DFT results

| formula | symmetry | system | theory | remark | calculated band gap [eV] | experiment |
|---|---|---|---|---|---|---|
| stannous oxide | #64 | at 4 GPa | r2SCAN+D3(BJ) | - | 1.29 | SnO (P4/nmm) at ambient pressure: band gap = 0.7 eV |
| Cd1 Pb4 Se3 Te2 | #166 | - | PBE0 | - | 1.52 | - |
| Co2 Sn1 Zr2 | #127 | - | BEEF-vdW | - | 0.00 | - |
| MgCdZn4O6 | P3 | - | evGW@r2SCAN | - | 3.29 | - |
| Hf6Co4Cu5Au | Amm2 | at 16 GPa | HSE06 | - | 0.00 | - |
| ordered IrPdSb0.5As0.5 | #99 | - | HSE06 | - | 0.00 | - |
| sulfur(IV) oxide | #41 | - | PBEsol+D3(BJ) | - | 2.87 | - |
| carbon ditelluride | #60 | at 1 GPa | rVV10 | - | 0.28 | - |
| LaPtSbO6 | P312 | -1.6% biaxial strain in the (10-10) plane | HSE06 | - | 4.22 | - |
| C34H20F4O2 | #2 | at 4.5 GPa | PBEsol+D3(BJ) | - | 0.91 | - |
| UCo4Ga | F-43m | - | PBEsol | - | 0.00 | - |
| Ag1 P2 S6 W1 | #13 | - | rSCAN | doubtful: a missing or small moment may come from starting with too little spin, or none | 0.00 | - |
| Mo1 Ti1 V4 | #216 | - | LDA | - | 0.00 | - |
| Au4 Ti1 | #87 | +1% uniaxial strain along [100] | r²SCAN | - | 0.00 | - |
| ordered GaP0.5Sb0.5 | #156 | - | HISS | - | 0.33 | - |
| Br3 Hg1 Rb1 | #221 | on the lattice of CsHgBr3 | PBEsol | - | 0.00 | - |